{"formula": "Si6CSn4Ge", "sg": "P1", "case": "-1.5% biaxial strain in the (010) plane", "xc": "BLYP", "density of states within about 0.4 eV of the Fermi energy [states/eV per atom]": 0.078}
{"formula": "Ca3PClBr2", "sg": "P4/mmm", "xc": "HLE16", "average electronic part of the relative permittivity": 3.989, "polarization-averaged long-wavelength refractive index": 1.997, "birefringence n∥ − n⊥ relative to the optic axis": 0.029}
{"formula": "LuInSn2", "sg": "P4/nmm", "xc": "DFT (PBEsol)", "density of states within about 0.2 eV of the Fermi energy [states/eV per atom]": 0.417}
{"formula": "WSe2", "sg": "P-6m2", "case": "-3% biaxial strain in the (0001) plane", "measured": "WSe2 (1H monolayer, P63/mmc): hole mass = 0.4 m_e (monolayer, doped, scanning SET compressibility)", "xc": "r2SCAN+D3(BJ)", "harmonic mean of the directional hole effective masses [m0]": 0.621, "energy relative to the unstrained structure [meV atom⁻¹]": 29.95, "average in-plane normal stress (+ tensile, − compressive) [GPa]": -7.886}